{"compound": "TiPdNi2Si4", "space_group": "Pm", "method": "PBEsol", "volume [Å³ per atom]": 13.2}
{"compound": "orthorhombic Pb3SSe2", "space_group": "Immm", "method": "PBE", "volume [Å³ per atom]": 29.1}
{"compound": "orthorhombic CsCdI2Br", "space_group": "Pmmm", "method": "LDA", "volume [Å³ per atom]": 35.8}
{"compound": "rhombohedral ZrTiN2", "space_group": "R-3m", "system": "biaxially strained by -1% in the (0001) plane", "method": "PBEsol", "volume [Å³ per atom]": 10.4}
{"compound": "PdNiGe2", "space_group": "P21/m", "method": "LDA", "volume [Å³ per atom]": 14.2}
{"compound": "rhombohedral TaNbCN", "space_group": "R3m", "method": "PET-MAD-S 1.6 (machine-learned potential)", "volume [Å³ per atom]": 11.1}
{"compound": "SrNaInHg", "space_group": "P4/nmm", "method": "PBE", "volume [Å³ per atom]": 30.2}
{"compound": "tetragonal Ba2BiNbO6", "space_group": "I4/m", "method": "MACE-MPA-0 (machine-learned potential)", "volume [Å³ per atom]": 16.4}
{"compound": "tetragonal Al4PAs3", "space_group": "I-42m", "method": "MACE-MPA-0 (machine-learned potential)", "volume [Å³ per atom]": 22.7}
{"compound": "MgZn2Te3", "space_group": "P3m1", "system": "-1.6% biaxial strain in the (11-20) plane", "method": "PET-OMat-S (machine-learned potential)", "volume [Å³ per atom]": 30.6}
{"compound": "monoclinic Cd7HgS8", "space_group": "Cm", "method": "Stillinger-Weber (force field)", "volume [Å³ per atom]": 24.9}
{"compound": "triclinic MgCd2HgS4", "space_group": "P1", "system": "67% unlike-species pairs, P1 ordering", "method": "PBEsol", "volume [Å³ per atom]": 24.4}
{"compound": "tetragonal VFe3N", "space_group": "P4/mmm", "system": "biaxially strained by -1.5% in the (110) plane", "method": "PBEsol", "remark": "doubtful", "volume [Å³ per atom]": 10.1}
{"compound": "BaSi", "space_group": "Cmcm", "system": "+1.5% biaxial strain in the (001) plane", "method": "PBE", "volume [Å³ per atom]": 32.6, "lab value": "unstrained BaSi (Cmcm): volume = 30.97 Å³/atom (diffraction)"}
{"compound": "Ag2CuSn", "space_group": "I-4m2", "method": "AM05", "volume [Å³ per atom]": 16.8}
{"compound": "4H-zinc sulfide", "method": "r2SCAN", "volume [Å³ per atom]": 19.6, "lab value": "volume = 19.81 Å³/atom (4-layer polytype, diffraction)"}
{"compound": "orthorhombic MoSiC2", "space_group": "Amm2", "system": "67% unlike-species pairs, Pm ordering", "method": "r2SCAN", "volume [Å³ per atom]": 11.7}
{"compound": "orthorhombic MnRu2NiAl4", "space_group": "Cmmm", "method": "PBEsol", "volume [Å³ per atom]": 12.8}
{"compound": "tetragonal InGaAlN3", "space_group": "I4mm", "method": "r2SCAN", "volume [Å³ per atom]": 10.9}
{"compound": "CoPdNi2Ge4", "space_group": "Pm", "system": "-1.2% biaxial strain in the (001) plane", "method": "PET-OMat-S (machine-learned potential)", "volume [Å³ per atom]": 14.1}
{"compound": "hexagonal CuRhAs", "space_group": "P-62m", "method": "r2SCAN", "volume [Å³ per atom]": 14.3}
{"compound": "orthorhombic TiGeO4", "space_group": "Cmmm", "method": "SevenNet-0 (machine-learned potential)", "volume [Å³ per atom]": 10.3}
{"compound": "trigonal Ba2OTe", "space_group": "P3m1", "method": "PBEsol+D3", "volume [Å³ per atom]": 36.9, "lab value": "Ba2OTe (P4/nmm): volume = 31.49 Å³/atom (200 K, diffraction)"}
{"compound": "orthorhombic diruthenium phosphide", "space_group": "Pnma", "method": "SevenNet-l3i5 (machine-learned potential)", "volume [Å³ per atom]": 13.5, "lab value": "volume = 13.09 Å³/atom (diffraction)"}
{"compound": "hexagonal silica", "space_group": "P6222", "system": "biaxially strained by -3% in the (10-10) plane", "method": "non-SCC DFTB (tight binding)", "volume [Å³ per atom]": 12.7, "lab value": "unstrained SiO2 (P6222): volume = 13.23 Å³/atom (diffraction)"}
{"compound": "orthorhombic Ti2CN", "space_group": "Pmm2", "system": "biaxially strained by +2.4% in the (100) plane", "method": "PBE", "volume [Å³ per atom]": 10.7}
{"compound": "monoclinic Sn2SSe3", "space_group": "Pm", "system": "+2.4% [001] uniaxial strain", "method": "PBE+D3(BJ)", "volume [Å³ per atom]": 24.9}
{"compound": "monoclinic CoNiGeSi", "space_group": "P21/m", "system": "biaxially strained by +1% in the (010) plane", "method": "PBEsol", "volume [Å³ per atom]": 12.3}
{"compound": "trigonal ZrSi5C3Ge3", "space_group": "P3m1", "method": "PBEsol", "volume [Å³ per atom]": 16.3}
{"compound": "monoclinic HfTi7Si7Ge", "space_group": "Pm", "system": "biaxially strained by +4.5% in the (001) plane", "method": "PET-OMat-S (machine-learned potential)", "volume [Å³ per atom]": 16.4}
{"compound": "monoclinic Sn2PbSi", "space_group": "P21/m", "method": "r2SCAN", "volume [Å³ per atom]": 32.5}
{"compound": "trigonal RuCoNiSi6", "space_group": "P3m1", "method": "MACE-MPA-0 (machine-learned potential)", "volume [Å³ per atom]": 13.8}